DFT results

B2 TiNi (Pm-3m); PBE+D3; aggregate shear modulus 31.0 GPa; E (polycrystalline average) 87.9 GPa; ν_iso 0.416; elastic stiffness constant C11 191 GPa; elastic stiffness constant C12 166 GPa; elastic stiffness constant C13 166 GPa [measured: Young's modulus = 83 GPa (austenite, approximate value), Poisson's ratio = 0.33 (austenite), C11 = 180 GPa (B2), C12 = 150 GPa (B2); TiNi (phase not stated): shear modulus = 27 GPa (parent (austenite) phase)]
clinopyroxene LiCrGe2O6 (P21/c, monoclinic); r2SCAN0; aggregate shear modulus 69.4 GPa; E (polycrystalline average) 173 GPa; ν_iso 0.249; elastic stiffness constant C11 218 GPa; elastic stiffness constant C12 90.1 GPa; elastic stiffness constant C13 71.2 GPa
rocksalt hafnium carbide (Fm-3m, cubic); HSEsol; aggregate shear modulus 209 GPa; E (polycrystalline average) 493 GPa; ν_iso 0.181; elastic stiffness constant C11 560 GPa; elastic stiffness constant C12 106 GPa; elastic stiffness constant C13 106 GPa [measured: shear modulus = 195 GPa (B1 NaCl, 298 K), Young's modulus = 460 GPa, Poisson's ratio = 0.166 (polycrystal, 95% dense, 298 K), C11 = 500 GPa (B1 NaCl, 298 K), C12 = 114 GPa (B1 NaCl, 298 K)]
K2Zn(CN)4 (Fd-3m); vdW-DF2; aggregate shear modulus 3.85 GPa; E (polycrystalline average) 10.8 GPa; ν_iso 0.408; elastic stiffness constant C11 26.8 GPa; elastic stiffness constant C12 16.1 GPa; elastic stiffness constant C13 16.1 GPa
wurtzite cadmium sulfide; HSE06+D3; aggregate shear modulus 16.9 GPa; E (polycrystalline average) 46.8 GPa; ν_iso 0.381; elastic stiffness constant C11 89.6 GPa; elastic stiffness constant C12 57.4 GPa; elastic stiffness constant C13 49.1 GPa [measured: shear modulus = 15 GPa (hexagonal, 293 K, polycrystal average from single-crystal data), Young's modulus = 45 GPa, Poisson's ratio = 0.38, C11 = 85.8 GPa, C12 = 53.21 GPa (hexagonal, single crystal, 298 K), C13 = 47.3 GPa (greenockite, single crystal, 298 K)]
half-Heusler titanium cobalt antimonide; HSE06+D3; aggregate shear modulus 98.3 GPa; E (polycrystalline average) 250 GPa; ν_iso 0.272; elastic stiffness constant C11 341 GPa; elastic stiffness constant C12 104 GPa; elastic stiffness constant C13 104 GPa [measured: Young's modulus = 196 GPa (sound velocities)]
titanium tin carbide MAX phase; LAK; aggregate shear modulus 98.6 GPa; E (polycrystalline average) 240 GPa; ν_iso 0.216; elastic stiffness constant C11 271 GPa; elastic stiffness constant C12 82.1 GPa; elastic stiffness constant C13 71.2 GPa [measured: shear modulus = 83.9 GPa, Young's modulus = 207.4 GPa, Poisson's ratio = 0.24]
hcp Tc (P63/mmc); AM05; aggregate shear modulus 151 GPa; E (polycrystalline average) 394 GPa; ν_iso 0.300; elastic stiffness constant C11 536 GPa; elastic stiffness constant C12 252 GPa; elastic stiffness constant C13 196 GPa [measured: shear modulus = 123 GPa (hcp, polycrystal, 298 K), Young's modulus = 322 GPa (hcp, polycrystal, 298 K), Poisson's ratio = 0.309 (hcp, polycrystal, 298 K)]
monoclinic arsenic telluride; HSE06+D3; aggregate shear modulus 30.3 GPa; E (polycrystalline average) 72.4 GPa; ν_iso 0.194; elastic stiffness constant C11 72.3 GPa; elastic stiffness constant C12 9.9 GPa; elastic stiffness constant C13 15.0 GPa
γ'-molybdenum monocarbide (P63/mmc, hexagonal); BLYP; aggregate shear modulus 120 GPa; E (polycrystalline average) 317 GPa; ν_iso 0.324; elastic stiffness constant C11 465 GPa; elastic stiffness constant C12 141 GPa; elastic stiffness constant C13 268 GPa [measured: MoC (hexagonal): Poisson's ratio = 0.204]
rocksalt zirconium carbide; MS2; aggregate shear modulus 174 GPa; E (polycrystalline average) 419 GPa; ν_iso 0.201; elastic stiffness constant C11 494 GPa; elastic stiffness constant C12 102 GPa; elastic stiffness constant C13 102 GPa [measured: shear modulus = 178 GPa (B1, 300 K), Young's modulus = 400 GPa (ceramic, typical value), Poisson's ratio = 0.196, C11 = 472 GPa (cubic, single crystal, 298 K), C12 = 98.7 GPa (single crystal, 298 K, carbon-deficient, ZrC0.89 to ZrC0.94)]
cubic gadolinium hexaboride (Pm-3m, cubic); optB88-vdW; aggregate shear modulus 98.4 GPa; E (polycrystalline average) 247 GPa; ν_iso 0.256; elastic stiffness constant C11 461 GPa; elastic stiffness constant C12 23.2 GPa; elastic stiffness constant C13 23.2 GPa [measured: Young's modulus = 209 GPa (polycrystal, 96.7% dense), C11 = 467 GPa (single crystal, 200 K, ultrasonic), C12 = 51 GPa (single crystal, 200 K, ultrasonic)]
cubic Hf3N4 (I-43d); optB88-vdW; aggregate shear modulus 127 GPa; E (polycrystalline average) 322 GPa; ν_iso 0.265; elastic stiffness constant C11 419 GPa; elastic stiffness constant C12 133 GPa; elastic stiffness constant C13 133 GPa
calcite calcium carbonate; LAK; aggregate shear modulus 34.9 GPa; E (polycrystalline average) 92.6 GPa; ν_iso 0.325; elastic stiffness constant C11 168 GPa; elastic stiffness constant C12 68.2 GPa; elastic stiffness constant C13 65.3 GPa [measured: shear modulus = 32 GPa (295 K, Voigt-Reuss-Hill average of measured elastic constants), Young's modulus = 84 GPa (calcite, polycrystal, quasi-isotropic average), Poisson's ratio = 0.317 (calcite, 298 K, Hill average of single-crystal stiffnesses, ultrasonic pulse), C11 = 144 GPa (single crystal, at 273 or 293 K), C12 = 53.56 GPa (calcite, single crystal, 348 K), C13 = 54.64 GPa (calcite, single crystal, 300 K)]
Mg10Si3O14(OH)4 (Pnn2); revPBE; aggregate shear modulus 81.2 GPa; E (polycrystalline average) 201 GPa; ν_iso 0.236; elastic stiffness constant C11 235 GPa; elastic stiffness constant C12 54.4 GPa; elastic stiffness constant C13 82.8 GPa [measured: Mg10Si3O14(OH)4 (superhydrous B, Pnnm): shear modulus = 96.99 GPa (Hill average of single-crystal elastic constants), Poisson's ratio = 0.24 (Hill average of single-crystal elastic constants)]
gadolinium orthoferrite perovskite; RPBE; aggregate shear modulus 64.9 GPa; E (polycrystalline average) 170 GPa; ν_iso 0.312; elastic stiffness constant C11 236 GPa; elastic stiffness constant C12 122 GPa; elastic stiffness constant C13 110 GPa